DFT results

[SevenNet-l3i5 (machine-learned potential)] Al3BiAs2O12 (C2): bulk modulus = 27 GPa
[MACE-MPA-0 (machine-learned potential)] tetragonal CrN (I4/mmm): bulk modulus = 146 GPa [experimental value: CrN (Pnma): bulk modulus 243 GPa (zero-pressure modulus from compression)]
[PET-OMat-S (machine-learned potential)] ZrTaSiGe (Pmm2): bulk modulus = 137 GPa
[PBE] cubic PbTiO3 (Pm-3m): bulk modulus = 173 GPa [experimental value: PbTiO3 (tetragonal perovskite, P4mm): bulk modulus 85.7 GPa (X-ray diffraction)]
[PET-OMat-S (machine-learned potential)] cubic NaNi4Sb12 (Im-3): bulk modulus = 75 GPa
[PBE] Ba2TiSnO6 (P4/mmm): bulk modulus = 148 GPa
[PBEsol] fcc Co: bulk modulus = 241 GPa [experimental value: bulk modulus 182 GPa (300 K)]
[PBE+D3(BJ)] Ga4SbAs3 (P-43m): bulk modulus = 61 GPa
[PET-OMat-S (machine-learned potential)] tetragonal Sc2Ru3Co3C2 (P-4m2): bulk modulus = 210 GPa
[MACE-MPA-0 (machine-learned potential)] cubic Sn4GeC3 (P-43m): bulk modulus = 102 GPa
[SevenNet-l3i5+D3(BJ) (machine-learned potential)] Cd2SnGeO6 (R3): bulk modulus = 163 GPa
[PW91] cubic FeRu (Pm-3m): bulk modulus = 224 GPa
[SevenNet-0+D3(BJ) (machine-learned potential)] monoclinic Mg2CdSnO4 (Pm): bulk modulus = 97 GPa
[CHGNet 0.3.0 (machine-learned potential)] alpha-cristobalite-like CO2: bulk modulus = 100 GPa [experimental value: CO2 (Pa-3): bulk modulus 8 GPa (from measured speeds of sound)]
[GFN1-xTB (tight binding)] wurtzite GaAs (P63mc): bulk modulus = 56 GPa [experimental value: GaAs (cubic, F-43m): bulk modulus 75 GPa]
[PBEsol] tetragonal CsRbCa2I6 (P4/mmm): bulk modulus = 17 GPa
[SevenNet-l3i5 (machine-learned potential)] monoclinic Y2GeSiO7 (Cm): bulk modulus = 129 GPa
[PET-OMat-S (machine-learned potential)] orthorhombic ZrAlPb2 (Pmma): bulk modulus = 54 GPa
[r2SCAN] tetragonal Cd2ZnSe3 (I-4m2): bulk modulus = 56 GPa
[PET-MAD-S 1.6 (machine-learned potential)] tetragonal Zn2BNbAs4 (I-4): bulk modulus = 76 GPa
[PBE] rhombohedral SrZrPt2Bi2 (R3m): bulk modulus = 62 GPa
[MACE-MPA-0 (machine-learned potential)] tetragonal NbCrCSi (P4/mmm): bulk modulus = 125 GPa
[PET-OMAD-S (machine-learned potential)] tetragonal TiTaW2Mo4 (P4/mmm): bulk modulus = 238 GPa
[PET-OMAD-S (machine-learned potential)] Sn2STe (R-3m): bulk modulus = 52 GPa
[PET-MAD-S 1.6 (machine-learned potential)] monoclinic YGa3Al4N8 (Pm): bulk modulus = 182 GPa
[MACE-MPA-0+D3(BJ) (machine-learned potential)] cubic In4As3P (P-43m): bulk modulus = 62 GPa
[MACE-MPA-0 (machine-learned potential)] orthorhombic ZrTiSi2 (Pmmm): bulk modulus = 116 GPa
[PET-OMat-S+D3(BJ) (machine-learned potential)] rhombohedral LiInTe2 (R3m): bulk modulus = 25 GPa
[EAM (force field)] trigonal Fe8CuNi3 (P-3m1): bulk modulus = 133 GPa
[SevenNet-0 (machine-learned potential)] tetragonal NaLaTi2O6 (P4/mmm): bulk modulus = 173 GPa
[SevenNet-0 (machine-learned potential)] In2YAlN4 (P3m1): bulk modulus = 118 GPa
[Stillinger-Weber (force field)] orthorhombic Hg7S6Se (Imm2): bulk modulus = 66 GPa